First-principles data

Within DFT (r2SCAN), HgO (mercury(II) oxide) in P63mc, No. 186 (remark: without LO-TO splitting) is found to have a maximum zone-center phonon frequency (no LO-TO splitting) of 311 cm⁻¹. PtB (platinum monoboride) in P-3m1, No. 164 was studied in DFT-PBEsol, where its B0 equals 228 GPa. Within DFT-PBEsol, CaPdAg in Imma, No. 74 is found to have a lowest q = 0 optical phonon frequency ν_opt (minus sign if imaginary) of 69.78 cm⁻¹, a λe-ph of 0.134 and a mean free path of electrons at 300 K of 22.75 nm. KNaAl2Si2 in P4mm, No. 99 was studied in DFT-PBEsol, where its cell volume per atom equals 22.9 Å^3/atom. Within DFT-PBEsol, rutile niobium dioxide in P42/mnm, No. 136 is found to have a cell volume per atom of 11.7 Å^3/atom. When NbO2 (I41/a) is measured, the volume is 11.59 Å³/atom (diffraction). GaB5P6 in P31m, No. 157 was studied in PBEsol+D3, where its effective mass of electrons equals 0.30 m_e. ZrTi2ZnIn2 in I4/mmm, No. 139 was studied in DFT (r2SCAN), where its N(E) within ~0.4 eV of EF equals 0.805 states/eV per atom, its highest Γ-point phonon frequency of the simulation cell equals 256.6 cm⁻¹ and its Zr3ZnIn2–Ti3ZnIn2 mixing energy (P4/mmm endmembers as reference) equals 9.464 meV atom⁻¹. Within DFT (r2SCAN), Cs2SbF5 in Cmcm, No. 63 is found to have a ρ_calc of 4.698 g/cc, a mean nearest-neighbour distance of 2.295 Å, an a-axis length of 6.643 Å, a length of lattice vector b of 14.33 Å, a c-axis length of 7.164 Å and an average distance from Cs to its 5 nearest neighbors of 3.051 Å. Ba2Cu2Cd2S5 in C2/m, No. 12 (+2% [001] uniaxial strain, lateral dimensions fixed) was studied in DD-RSH-CAM+SOC, where its calculated lowest direct bandgap equals 2.696 eV. As measured, unstrained Ba2Cu2Cd2S5 (C2/m) has a band gap of 2.21 eV (UV-vis diffuse reflectance). Within WC, Rb4SSe in P4/mmm (-1% biaxial strain in the (001) plane) is found to have a lowest q = 0 optical phonon frequency ν_opt (minus sign if imaginary) of 48.65 cm⁻¹. Ca4Zn2SbAsBi2 in Cm, No. 8 was studied in DFT (LDA) (remark: doubtful: it includes the strain energy of another functional's geometry), where its heat of formation equals -0.80 eV atom⁻¹. Within r2SCAN+D4, Ca2As3PN8 in P1, No. 1 is found to have an effective mass of electrons of 0.46 m_e.